Crystal & Symmetry & System & Functional & Remark & Result & experiment \\
\hline
rhombohedral ZrBrCl & R3m, no. 160 & two-dimensional crystal, thickness of 2 layers & rVV10 & doubtful & electron affinity 3.74 eV & - \\
Pd2Au3Cu & C2/m & neutral Au-on-Cu antisite, 36-atom cell & r2SCAN & - & density of states within about 0.4 eV of the Fermi level 0.406 states/eV per atom & - \\
AgCu4 & C2/m & (001) surface, 8.2 Å film & MS1 & - & work function 4.28 eV & - \\
LiNbIrAl & F-43m & neutral Ir-on-Al antisite, 32-atom cell, from the pure elements & PBEsol & - & formation energy 3.47 eV & - \\
tetragonal Pb$_{4}$SnS$_{3}$Te$_{2}$ & I4mm, no. 107 & - & r2SCAN & - & volume 30.3 Å³/atom & - \\
monoclinic iron silver sulfide Fe$_{2}$AgS$_{3}$ & P2$_{1}$/c, no. 14 & - & PBEsol & doubtful & lattice constant a 6.239 Å; lattice constant b 6.164 Å; lattice constant c 12.06 Å; density 5.158 g/cm³; mean distance to the nearest neighbour 2.173 Å; β of the conventional cell 118.8 ° & Fe2AgS3 (argentopyrite): density = 4.25 g/cm³ \\
tetragonal tin selenide SnSe & I4/m, no. 87 & aluminum incorporated on the tin sublattice, 1 of 12 replaced & PBEsol & - & substitution energy -0.19 eV & - \\
Cd4HgS4Se & P1 & Cl substituting for S (site 4 of 4), 1 in 16 & r2SCAN & - & substitution energy 0.11 eV & - \\
rhombohedral barium iron ruthenium oxide Ba$_{3}$FeRuO$_{8}$ & R3m, no. 160 & - & CHGNet 0.3.0 (machine-learned potential) & - & volume 17.2 Å³/atom & - \\
hexagonal intermetallic Mg$_{3}$Y$_{3}$Pt$_{2}$Al & P-62m, no. 189 & (10-10) surface plane, 12.9-Å-thick slab & PBEsol & - & work function 3.28 eV & - \\
PdAuSb2 & - & (10-10) film, about 15 Å thick, with Sn for the outermost Sb & TASK & - & work function 4.05 eV & - \\
AuInBi & P63mc & - & r2SCAN+SOC & - & density of states within about 0.2 eV of the Fermi level 0.480 states/eV per atom & - \\
tetragonal intermetallic Sc$_{4}$Co$_{3}$Ga & P4/mmm, no. 123 & neutral cobalt antisite on the gallium site, 32-atom cell, μ$_{i}$ = μ$_{i}$(pure element) & r2SCAN & doubtful & formation energy 1.02 eV & - \\
PtPdTe$_{3}$S & - & two-dimensional crystal & SCAN+rVV10 & doubtful & work function 4.30 eV & - \\
trigonal vanadium molybdenum gallium carbide VMo$_{3}$Ga$_{2}$C$_{2}$ & P3m1, no. 156 & neutral carbon antisite on the gallium site (next to 6 Ga and 6 Mo), 32-atom cell, μ$_{i}$ = μ$_{i}$(pure element) & HSE06 & doubtful: it includes the strain energy of another functional's geometry & formation energy 3.73 eV & - \\
Ca6HfSe8 & Fm-3m & - & r2SCAN & - & bulk modulus 46 GPa & - \\
rhombohedral intermetallic La$_{4}$In$_{3}$ & R-3, no. 148 & (11-20) surface plane, 14.6-Å-thick slab & LDA & - & density of states within about 0.2 eV of the Fermi level 0.968 states/eV per atom & - \\
tetragonal intermetallic Ta$_{4}$WMo$_{5}$ & P4/mmm, no. 123 & (110) surface plane, 6.8-Å-thick slab & r2SCAN & doubtful & density of states within about 0.2 eV of the Fermi level 0.991 states/eV per atom & - \\
MgAgCuIn & F-43m & - & PBEsol & - & bulk modulus 88 GPa & - \\
rhombohedral CdSiO$_{3}$ & R-3, no. 148 & - & HSE06 & - & calculated band gap 4.15 eV & CdSiO3 (P21/c): band gap = 5.1 eV (powder, 10 K, synchrotron UV-VUV luminescence excitation edge) \\
cubic cobalt aluminum germanide Co$_{2}$AlGe & Fm-3m, no. 225 & silicon incorporated on the aluminum sublattice, 1 of 8 replaced & BLYP & - & density of states within about 0.4 eV of the Fermi level 0.485 states/eV per atom; spin polarisation near the Fermi level 7.91 %; net spin moment of the cell 10.22 μB; largest spin moment on one atom 0.678 μB & - \\
tetragonal intermetallic BaCaSc$_{8}$Ga$_{10}$ & I4/mmm, no. 139 & - & PBEsol & - & volume 19.8 Å³/atom & - \\
IrCo4Ag3 & P3m1 & - & r2SCAN & - & lattice constant a 2.700 Å; lattice constant c 17.43 Å; density 11.35 g/cm³; mean distance to the nearest neighbour 2.539 Å; shortest distance between two atoms 2.388 Å & - \\
tetragonal Bi$_{2}$O$_{2}$BrI & P4mm, no. 99 & two-dimensional crystal, 1 layer thick & r2SCAN+D3(BJ) & - & mean distance to the nearest neighbour 2.646 Å; height between the outermost atoms 5.931 Å; lattice constant a 3.944 Å & - \\
B-Ta$_{2}$O$_{5}$ & C2/c, no. 15 & (001) surface plane, 5.4-Å-thick slab & SG4 & - & ionization potential 7.34 eV & - \\
rhombohedral copper bismuth sulfide CuBiS$_{2}$ & R-3m, no. 166 & (10-10) surface plane, 10.8-Å-thick slab & LDA & - & work function 5.43 eV & - \\
orthorhombic indium aluminum arsenide In$_{2}$AlAs$_{3}$ & C222$_{1}$, no. 20 & (110) surface plane, 11.3-Å-thick slab & HISS & - & electron affinity 3.61 eV & - \\
Ir5Rh4Co & P4/mmm & (101) surface, 10.6 Å film & r2SCAN & - & density of states within about 0.2 eV of the Fermi level 1.163 states/eV per atom; spin polarisation near the Fermi level 0.32 %; largest spin moment on one atom 2.088 μB & - \\
tetragonal calcium ruthenium iridium silicide Ca$_{2}$RuIr$_{3}$Si$_{4}$ & P-4m2, no. 115 & neutral ruthenium monovacancy, 40-atom cell, μ$_{i}$ = μ$_{i}$(pure element) & LDA & doubtful: it includes the strain energy of another functional's geometry & formation energy 1.88 eV & - \\
ZrPd3 & I4/mmm & (100) surface, 4.0 Å film & r2SCAN+rVV10 & - & work function 4.43 eV & - \\
Tl2Po & P3 & Sb substituting for Po (site 1 of 3), 11.1% Sb & r2SCAN+rVV10 & - & lattice constant a 8.308 Å; lattice constant c 5.247 Å; mean distance from the doped site to its 9 nearest neighbours 3.360 Å; change in volume per atom -1.174 % & - \\
NiAlS2 & I-42d & neutral Li interstitial, 32-atom cell & r2SCAN & - & spin polarisation near the Fermi level -95.36 %; net spin moment of the cell 7 μB; largest spin moment on one atom 0.951 μB & - \\